Simulation summary

DFT-PBEsol gives Pd₃Te₂ (space group Cmcm, no. 63) a ΔEf of -0.3 eV/atom.
mBEEF gives ordered Cd₀.₂Zn₀.₈S₀.₄Se₀.₆ (space group R3m, no. 160) (remark: doubtful: it includes the strain energy of another functional's geometry) a ΔEf of -0.8 eV/atom.
PET-OMat-S (machine-learned potential) gives Cl₄La₃NdTe₄ (space group I4mm, no. 107) a ΔEf of -2.0 eV/atom.
r2SCAN-L predicts that Ag₂Cu₇ (space group Immm, no. 71) (remark: doubtful: it includes the strain energy of another functional's geometry) has a ΔEf of 0.1 eV/atom.
r2SCAN+SOC gives NbPdTa (space group P4/nmm, no. 129) a ΔEf of -0.3 eV/atom.
DFT-PBEsol predicts that TiCo (space group Cmcm) has a ΔEf of -0.4 eV/atom. Experiment gives TiCo (Pm-3m) a formation enthalpy of -82.6 kJ/mol (298 K, direct synthesis calorimetry).
SevenNet-l3i5+D3(BJ) (machine-learned potential) predicts that CdGeO₃ (space group R-3c, no. 167) has a ΔEf of -1.4 eV/atom.
DFT-r2SCAN gives CoFe₈PdPt₆ (space group P-1, no. 2) a ΔEf of -0.3 eV/atom.
DFT (LDA) predicts that PdPt₃Se₈ (space group R-3, no. 148) has a ΔEf of -0.3 eV/atom.
DFT-PBEsol predicts that AgLaPdSn₂ (space group P4/nmm, no. 129) has a ΔEf of -0.7 eV/atom.
PET-OMat-S+D3(BJ) (machine-learned potential) gives a 2D slab of GaHgITe (space group P3m1, no. 156) (thickness 1 layer) a ΔEf of -0.3 eV/atom.
BEEF-vdW gives CoGaGe (space group F-43m) (remark: doubtful: it includes the strain energy of another functional's geometry) a ΔEf of -0.1 eV/atom.
r2SCAN+rVV10 predicts that Hf2S3Se (space group P-3m1) (remark: doubtful: it includes the strain energy of another functional's geometry) has a ΔEf of -1.8 eV/atom.
DFT-HSE06 gives ordered PbSnTe₀.₅Se₁.₅ (space group Cm, no. 8) (remark: doubtful: it includes the strain energy of another functional's geometry) a ΔEf of -0.4 eV/atom.
DFT-r2SCAN predicts that La₃O₃S (space group R-3, no. 148) has a ΔEf of -3.4 eV/atom.
MACE-MPA-0+D3(BJ) (machine-learned potential) predicts that ordered In₀.₈₇₅Ga₀.₁₂₅Se (space group Cm, no. 8) has a ΔEf of -0.5 eV/atom.
SCAN+rVV10 gives AcAt₃ (space group P6₃/m, no. 176) (remark: doubtful: it includes the strain energy of another functional's geometry) a ΔEf of -1.7 eV/atom.
DFT-PBEsol predicts that Pt₂Ta₃V₃ (space group R32, no. 155) has a ΔEf of -0.4 eV/atom.
rVV10 gives ordered In₀.₅Ga₀.₅GeTe₃ (space group P312, no. 149) a ΔEf of -0.1 eV/atom.
DFT-PBEsol predicts that GeSb3 (space group R-3m) has a ΔEf of 0.1 eV/atom.
DFT-HSE06 predicts that ordered Ba₂.₅Sr₀.₅Lu₂O₅Te (space group I4mm, no. 107) has a ΔEf of -3.0 eV/atom.
WC gives Co₃FeSn₄ (space group Im-3m, no. 229) (remark: doubtful: it includes the strain energy of another functional's geometry) a ΔEf of 0.1 eV/atom.
PET-OMAD-S (machine-learned potential) predicts that ordered YIn₀.₂Al₀.₈ (space group P4/mmm, no. 123) has a ΔEf of -0.5 eV/atom.
DFT (LDA) gives YGaO3 (space group R-3c) a ΔEf of -3.0 eV/atom.
DFT-PBEsol predicts that VWSi4 (space group P4/mmm) has a ΔEf of -0.5 eV/atom.
PET-MAD-S 1.6 (machine-learned potential) predicts that Nb₂TaW₈ (space group C2/m, no. 12) has a ΔEf of 0.0 eV/atom.
DFT-PBEsol gives Al₆Cu₃Fe₆Mn (space group C2, no. 5) a ΔEf of -0.2 eV/atom.
DFT-HSE06 predicts that Co₃Ni₂Pt (space group C2/m, no. 12) (remark: doubtful: it includes the strain energy of another functional's geometry) has a ΔEf of -0.2 eV/atom.
MACE-MPA-0 (machine-learned potential) gives Bi₂Sc₃Te (space group C2/c, no. 15) a ΔEf of -0.8 eV/atom.
mBEEF gives BaSi₂ (space group Pnma, no. 62) (remark: doubtful: it includes the strain energy of another functional's geometry) a ΔEf of -0.3 eV/atom. Measurements on it find a formation enthalpy of -36.6 kcal/mol (298 K).
DFT (LDA) gives ordered Ba₀.₅Sr₁.₅Au₃ (space group Amm2, no. 38) (remark: doubtful: it includes the strain energy of another functional's geometry) a ΔEf of -0.6 eV/atom.
AM05 gives Cd₆S₅Se (space group C222, no. 21) a ΔEf of -0.6 eV/atom.